{"formula": "ruthenium nickel silicide (RuNiSi4)", "sg": "P4/mmm, tetragonal", "xc": "AM05", "volume per atom [Å^3/atom]": 13.8}
{"formula": "WC-type NbN", "sg": "P-6m2", "xc": "PBEsol", "volume per atom [Å^3/atom]": 10.6, "lab value": "volume = 10.44 Å³/atom (diffraction)"}
{"formula": "ordered Mg0.5Cd0.5F2", "sg": "Cmmm, orthorhombic", "case": "+1% biaxial strain in the (001) plane", "xc": "PBEsol", "volume per atom [Å^3/atom]": 13.3}
{"formula": "Ni4CuAl5 intermetallic", "sg": "P4/m, tetragonal", "xc": "r2SCAN", "volume per atom [Å^3/atom]": 11.9}